DFT results

| Formula | Theory | Volume [Å3/atom] | experiment |
|---|---|---|---|
| half-Heusler yttrium platinum antimonide | DFT (r2SCAN) | 23.8 | volume = 23.05 Å³/atom (diffraction) |